First-principles data

Calculations on monoclinic Tb2Rh2CuBe in C2/m, no. 12 with r2SCAN meta-GGA yield a formation energy from the elements of -0.60 eV per atom.
Calculations on tetragonal Fe2ClF5 in I41md, no. 109 with r2SCAN+U yield a mass per unit volume of 2.68 g cm⁻³ and a signed distance to the hull of all other phases (positive above) of 42 meV/atom.
Calculations on monoclinic manganic fluoride (MnF3) in C2/c, no. 15 with PBE+U yield a magnetic moment per atom of 1.00 Bohr magnetons per atom.
Calculations on CrTiO4 in P2/c with DFT (PBE) yield a cell volume per atom of 11.1 Å³ per atom.
With DFT (PBEsol), we obtain for tetragonal La4Mn3O12 in I4/m, no. 87 a maximum local moment m_max of 2.18 Bohr magnetons, a Js of 0.16 T and an E(lowest non-FM order) − E(FM) of -32 meV per magnetic atom.
With r2SCAN meta-GGA, we obtain for orthorhombic NaInSnS4 in Pmma, no. 51 a cell volume per atom of 24.1 Å³ per atom.
With r2SCANh, we obtain for BiTaO4 in Cmc21 a magnetic moment per atom of 0.00 Bohr magnetons per atom.
With r2SCAN meta-GGA, we obtain for hexagonal Yb2Pb in P63/mmc, no. 194 a mass per unit volume of 10.53 g cm⁻³, a signed distance to the hull of all other phases (positive above) of -47 meV/atom, an atomisation energy per atom of 2.93 eV per atom and a DOS at the Fermi level of 0.58 per eV per atom.
With r2SCAN meta-GGA, we obtain for orthorhombic Ca2BN2Cl in Pnma, no. 62 a magnetic moment per atom of 0.00 Bohr magnetons per atom.
Calculations on orthorhombic silylsodium (NaSiH3) in Pnma, no. 62 with DFT (PBE) yield a magnetic moment per atom of 0.00 Bohr magnetons per atom.
With DFT (PBE), we obtain for CaEu3Pt4 in Pmm2 a mass per unit volume of 10.93 g cm⁻³, a signed distance to the hull of all other phases (positive above) of 3 meV/atom, an atomisation energy per atom of 4.68 eV per atom and a DOS at the Fermi level of 1.53 per eV per atom.
Calculations on cubic cesium bromodichloride (CsBrCl2) in Pa-3, no. 205 with HSE06 hybrid DFT yield a computed Eg of 3.96 eV.
Calculations on rhombohedral Li2MgTh2N4 in R-3m, no. 166 with HSE06+D3 yield a cell volume per atom of 13.1 Å³ per atom.
Calculations on trigonal tin(II) tungstate (SnWO4) in P3121, no. 152 with DFT (PBE) yield a mass per unit volume of 4.44 g cm⁻³, a signed distance to the hull of all other phases (positive above) of 17 meV/atom and an atomisation energy per atom of 5.89 eV per atom.
With r2SCAN meta-GGA, we obtain for monoclinic TcRhGeAs in P21/m, no. 11 a cell volume per atom of 15.3 Å³ per atom.
With r2SCAN meta-GGA, we obtain for orthorhombic ZrFe2P2 in Pnma, no. 62 an incompressibility of 222 GPa.
Calculations on spinel copper thiochromite with r2SCAN meta-GGA yield a magnetic moment per atom of 0.73 Bohr magnetons per atom. In experiments on it, the saturation moment per atom is 0.71 μB (spinel, approximate value).
Calculations on cubic AgNiF3 in Pm-3m, no. 221 with PBE+U yield a formation energy from the elements of -1.83 eV per atom.
Calculations on orthorhombic VTcB2 in Imma, no. 74 with r2SCAN meta-GGA yield a cell volume per atom of 9.3 Å³ per atom.
With derived from the RPA on formation and cohesion (on PBEsol's orbitals), we obtain for delta′-niobium(III) nitride in P63/mmc, no. 194 a random-phase approximation (RPA) formation energy E_f normalized per N atom of -2.38 eV.
With DFT (PBE), we obtain for kosmochlor (NaCrSi2O6) an incompressibility of 118 GPa. Experiment gives it a bulk modulus of 134 GPa (with a fitted pressure derivative of 2.0, by high-pressure x-ray diffraction, on a single crystal).
Calculations on Tl2S3 in Cmc21 with HSE06 hybrid DFT yield a computed Eg of 1.27 eV.
Calculations on monoclinic SrSO4·H2O in C2/c, no. 15 with DD-r2SCANH with spin-orbit coupling yield a smallest vertical gap relative to the band gap Eg, both from DD-r2SCANH of 0.00 eV.
With DFT (PBE), we obtain for Cs4NiAu3O in Cm a maximum local moment m_max of 1.14 Bohr magnetons, a Js of 0.00 T, an absolute DOS spin polarization at EF of 1 % and an E(lowest non-FM order) − E(FM) of -1 meV per magnetic atom.
With r2SCAN meta-GGA, we obtain for WMoNi2P4 in Pmmn a magnetic moment per atom of 0.00 Bohr magnetons per atom.
With r2SCAN meta-GGA, we obtain for tetragonal Mg5Ag8 in I4/m, no. 87 a magnetic moment per atom of 0.00 Bohr magnetons per atom.
With r2SCAN meta-GGA, we obtain for tetragonal HgIn2Te4 in I-42m, no. 121 a formation energy from the elements of -0.41 eV per atom.
With r2SCAN meta-GGA, we obtain for tetragonal AgAl3As2Te2 in P-4m2, no. 115 a magnetic moment per atom of 0.00 Bohr magnetons per atom.
Calculations on Cu3Au-type Pt3In with DFT (PBE) yield a cell volume per atom of 16.6 Å³ per atom. Measurements on it find a volume of 15.86 Å³/atom (diffraction).
Calculations on tetragonal La8Y4Pd2In3 in I4/mmm, no. 139 with r2SCAN meta-GGA yield a cell volume per atom of 30.9 Å³ per atom.
Calculations on Zn3NiO4 in Pm-3m with r2SCAN+U yield a computed Eg of 1.73 eV.
Calculations on alpha′-aluminum trihydride with r2SCAN meta-GGA yield a formation energy from the elements of -0.06 eV per atom. In experiments on AlH3 (phase not stated), the formation enthalpy is -0.0295 eV/atom (average value).